Simulation summary

Task: estimate the optB88-vdW result for B2 ScAl (-1% isotropic strain within the (001) plane) (remark: without LO-TO splitting).
Answer: highest zone-center phonon 269 cm-1

Task: estimate the DFT (PBEsol) result for tetragonal Sc$_2$InN$_3$ in #139 (uniaxial strain ε = +1.5% along [110]).
Answer: calculated smallest direct gap 0.478 eV

Q: What does MEAM (force field) give for tetragonal Fe$_3$CoNi$_2$ in #123 (+1% isotropic strain within the (001) plane)?
A: The volume is 11.6 Å³/atom.

Q: What does DFT (PBEsol) give for Ta2O5 in I4/mmm (remark: without LO-TO splitting)?
A: The highest zone-center phonon is 1044 cm-1.

Q: What does DFT (PBEsol) give for monoclinic Cd$_6$MgSeTe$_6$ in #8?
A: The calculated smallest direct gap is 0.622 eV.

Q: What does DFT (PBEsol) give for rock-salt AgCl in Fm-3m (-3% biaxial strain in the (111) plane)?
A: The volume is 19.8 Å³/atom.
When unstrained AgCl (Fm-3m) is measured, the volume is 21.33 Å³/atom (diffraction).

Q: What does r2SCAN meta-GGA give for TaNbRu6 in P4/mmm (+0.75% uniaxial strain along [100])?
A: The volume is 14.6 Å³/atom.

Task: estimate the GFN1-xTB (tight binding) result for rhombohedral B$_6$N$_5$Sb in #155 (remark: doubtful: it relaxed to a cell whose proportions differ from the given one's by over 8%; without LO-TO splitting).
Answer: highest zone-center phonon 1384 cm-1

Q: What does PBE+D3(BJ) give for rhombohedral InSe in #160 (+0.75% isotropic strain within the (0001) plane)?
A: The strain normal to the (0001) plane is -0.599 %.

Q: What does DFT (PBE) give for PdNi6CuIn4 in Pmm2?
A: The density of states within about 0.4 eV of the Fermi level is 0.722 states/eV per atom.

Task: estimate the DFT (PBE) result for tetragonal Na$_2$CaNI in #123 (uniaxial strain ε = +3% along [100]).
Answer: volume 23.8 Å³/atom

Q: What does DFT (PBE) give for hexagonal Mg$_2$ZnO$_3$ in #187 (+1% isotropic strain within the (0001) plane)?
A: The volume is 11.6 Å³/atom.

Task: estimate the DFT-LDA result for SnSeTe in P-3m1.
Answer: density of states within about 0.2 eV of the Fermi level 0.466 states/eV per atom

Q: What does HSE06@PBE give for monoclinic In$_4$P$_3$As in #8 (+1% isotropic strain within the (001) plane)?
A: The calculated smallest direct gap is 0.883 eV.

Task: estimate the DFT (PBE) result for epsilon-Ag3Sn in Pmmn.
Answer: formation energy -0.01 eV/atom
In experiments on it, the formation enthalpy is -18.8 kJ/mol (extrapolated from measurements at 327 to 427 K, at 298 K, by electromotive force measurements).

Task: estimate the DFT (PBEsol) result for B2 PdMn in Pm-3m (+1.5% biaxial strain in the (110) plane).
Answer: magnetic moment 0.00 μB/atom

Q: What does PBE+D3(BJ) give for orthorhombic Ag$_2$ClBr in #74 (remark: doubtful: it includes the strain energy of another functional's geometry)?
A: The energy relative to the R-3m order is 2.455 meV/atom.

Task: estimate the DFT-LDA result for monoclinic Sc$_2$AlY$_3$N$_6$ in #10.
Answer: calculated band gap 0.00 eV

Q: What does GW (G0W0@PBE) give for LaYO3 in P3m1 (at 5 GPa)?
A: The calculated smallest direct gap is 6.248 eV.

Task: estimate the SevenNet-l3i5 (machine-learned potential) result for hexagonal Mn$_2$SbP$_2$ in #194 (remark: doubtful: it includes the strain energy of another functional's geometry).
Answer: formation energy -0.13 eV/atom

Task: estimate the SevenNet-l3i5 (machine-learned potential) result for HfZrGe2O8 in Cm.
Answer: lowest optical phonon at the zone centre (negative if imaginary) 94.96 cm⁻¹

Task: estimate the B3PW91 result for trigonal CdHgSe$_2$ in #156 (lattice fixed to that of CdHgS$_2$).
Answer: calculated band gap 1.07 eV

Q: What does DFT-LDA give for PbTi2GeO6 in P4mm?
A: The hole mass (harmonic mean over directions) is 0.524 m_e.

Q: What does PBE0@PBE give for monoclinic MgSn$_5$O$_6$ in #8 (at a pressure of 5 GPa)?
A: The calculated band gap is 1.28 eV.

Q: What does HSE06 hybrid DFT give for cubic GaAl$_3$N$_4$ in #215?
A: The calculated smallest direct gap is 4.687 eV.
Measurements on Al0.75Ga0.25N (alloy, wurtzite, P63mc) find a band gap of 5.25 eV (film, 300 K, deep-UV photoluminescence).

Q: What does DFT (PBE) give for cubic Zn$_4$TeSe$_3$ in #215 (at a pressure of 8 GPa)?
A: The lowest optical phonon at the zone centre (negative if imaginary) is 48.16 cm⁻¹ and the birefringence (extraordinary less ordinary index) is 0.000.

Task: estimate the PET-OMat-S (machine-learned potential) result for Li3Cd in Fm-3m.
Answer: bulk modulus 22 GPa

Task: estimate the DFT (PBEsol) result for tetragonal RbH$_8$ScN$_4$ in #85.
Answer: density 2.202 g/cm³, mean distance to the nearest neighbour 1.243 Å, lattice constant a 7.499 Å, lattice constant c 5.218 Å and mean distance from the Sc site to its 4 nearest neighbours 2.058 Å

Q: What does HSE06@PBE give for a sheet of GeSb2Te4?
A: The calculated band gap is 0.76 eV.

Q: What does DFT-LDA give for hexagonal ReAsF in #187 (at a pressure of 1 GPa)?
A: The density of states within about 0.2 eV of the Fermi level is 0.669 states/eV per atom.

Q: What does LAK give for Na4RuIrO6 in C2 (+1.5% uniaxial strain along [100])?
A: The calculated band gap is 0.41 eV.

Q: What does HSE06@PBE give for rhombohedral CdCl$_2$ in #166 ([0001], [1-100] shear strain component = +4.5%)?
A: The calculated band gap is 4.64 eV.
Experimentally, unstrained CdCl2 (R-3m) has a band gap of 6.4 eV (single crystal, near-normal-incidence reflectance).